Crystal, Space group, System, Method, Electron affinity [eV], observed
Cd₈Te₇Se, "F4̄3m, cubic", "(110) surface, terminated by Cd₄Te₄ over Cd₄Te₃Se, from the bulk band edges", HSE06, 4.4, -
CaIrO3-type MgGeO₃, -, "(001) surface, terminated by O over Ge, from the bulk band edges", HSE06, 4.4, -
matsubaraite (Sr₄Ti₅Si₄O₂₂), "C2/m, monoclinic", "(201̄) surface, terminated by half a layer of O over Sr and O, from the bulk band edges", r²SCAN, 3.1, -
Sr₆Bi₂AsP, "P2₁/c, monoclinic", "(001) surface, terminated by half a layer of Sr₂Bi₂ over 2 Sr, from the bulk band edges", HSE06, 2.8, -
In₄As₃P, "Pmm2, orthorhombic", "(001) surface, terminated by In over AsP, from the bulk band edges", HSE06, 4.0, -
Al₂CS, "I4̄2d, tetragonal", "(110) surface, terminated by Al over CS, from the bulk band edges", HSE06, 3.8, -
Ag₃InGa₂Se₆, "I4̄, tetragonal", "(105) surface, terminated by Ag over Se, from the bulk band edges", HSE06, 4.7, -
Zn₃(AsO₄)₂, "P2₁/c, monoclinic", "(010) surface, terminated by half a layer of Zn over O, from the bulk band edges", r²SCAN, 4.4, -
rock salt SrSe, -, "(110) surface, terminated by SrSe over SrSe, from the bulk band edges", r2SCAN+rVV10, 2.2, SrSe (Fm-3m): electron affinity 1.77 eV (temperature dependence of conductivity and thermionic emission)
anti-Ruddlesden-Popper Sr₄P₂O, "I4/mmm, tetragonal", "(001) surface, terminated by Sr over P, from the bulk band edges", HSE06, 1.7, -
Na₄Ge₂Se₅, "P1̄, triclinic", "(123) surface, terminated by 0.5 Se (out of Na₄Se₅) over Ge, Na₄Se₄.₅ (out of Na₄Se₅) and Ge, from the bulk band edges", r2SCAN+rVV10, 3.7, -
Bi2MoO6, Pca21, "(100) surface, ending in O over half a plane of O, Mo, 2 Bi, half a plane of O and 3 O, from the bulk band edges", r²SCAN, 3.9, -
Sr₂MnZrO₆, "Fm3̄m, cubic", "(311) surface, terminated by SrO (out of SrO₃) over Mn, from the bulk band edges", r2SCAN+U, 2.1, -
Sr₆BiAl(BO₃)₆, "R3̄, rhombohedral", "(101̄1) surface, terminated by half a layer of AlO₂ over O, from the bulk band edges", HSE06, 1.8, -
BaGe₂, "Pnma, orthorhombic", "(100) surface, terminated by Ba over Ge, from the bulk band edges", r²SCAN, 2.0, -
Tl₂TiO₃, "Pnma, orthorhombic", "(101) surface, terminated by Tl over Tl and O, from the bulk band edges", r²SCAN, 2.5, -